| formula | space group | system | theory | remark | theoretical electronic band gap [eV] | measured |
|---|---|---|---|---|---|---|
| CdSnSb2 | I-42d | - | evGW0 | - | 0.3 | - |
| triclinic GaMn₄O₂₄Sb₄Sr₇ | P1 | - | HSE06 hybrid DFT | - | 1.1 | - |
| orthorhombic PbS₄Sc₂ | Pnma | - | HSE06 hybrid DFT | - | 2.4 | - |
| Hf9W4Se | P63/mmc | - | HSE06 hybrid DFT | - | 0.0 | - |
| rhombohedral O₂₁Si₆Sr₇Zr | R-3 | - | HSE06 hybrid DFT | - | 6.2 | - |
| cubic ordered Mg₀.₁₂₅Zn₀.₈₇₅Se | F-43m | - | HSE06 hybrid DFT | - | 2.4 | - |
| Fe3Ni8 | P4/mmm | - | r2SCAN meta-GGA | - | 0.0 | - |
| orthorhombic Pt₅SiU₃ | Ima2 | - | r2SCAN meta-GGA | - | 0.0 | - |
| orthorhombic CaCuIn₃ | Pmma | - | r²SCAN+rVV10 | - | 0.0 | - |
| trigonal ordered SrIn₁.₅Al₀.₅ | P3m1 | - | r2SCAN meta-GGA | - | 0.0 | - |
| cubic ordered PbZr₀.₈₇₅Ti₀.₁₂₅O₃ | Pm-3m | - | r²SCANh | - | 3.5 | - |
| tetragonal Ag₂BeSe₄Si | I-4 | - | an optimally tuned hybrid with spin-orbit coupling | - | 2.9 | - |
| trigonal GeO₆SrTe | P312 | - | HSE06 hybrid DFT | - | 5.2 | - |
| triclinic CaGe₂O₅ | P-1 | start: r²SCAN | GW (G0W0 from r²SCAN) | - | 5.5 | - |
| monoclinic O₆ThY₃ | P2₁/m | - | r2SCAN meta-GGA | - | 0.0 | - |
| monoclinic BaClN₃ | P2₁/m | - | HSE06 hybrid DFT | - | 5.4 | - |
| rhombohedral Bi₁₅GaGd₁₆O₄₈ | R3 | - | HSE06 hybrid DFT | - | 3.8 | - |
| tetragonal AlBeInTe₄ | I-4 | - | r²SCAN+rVV10 | - | 1.3 | - |
| orthorhombic LaNbO₄ | Cmc2₁ | - | HSE06 hybrid DFT | - | 4.4 | LaNbO4 (monoclinic fergusonite, C2/c): band gap = 4.35 eV (powder, UV-vis diffuse reflectance) |
| ZrOSe | P213 | - | r²SCANh | - | 3.0 | - |
| tetragonal La₂Ru₂Sn | P4/mbm | - | r2SCAN meta-GGA | - | 0.0 | - |
| 8H-ZnS | P63mc | - | G0W0 with spin-orbit coupling | - | 3.7 | band gap = 3.83 eV (8H) |
| orthorhombic AlTm | Cmcm | - | HSE06 hybrid DFT | 4f levels left out | 0.0 | - |
| rhombohedral O₅₆SbSi₈V₁₅ | R3 | - | HSE06 hybrid DFT | - | 3.9 | - |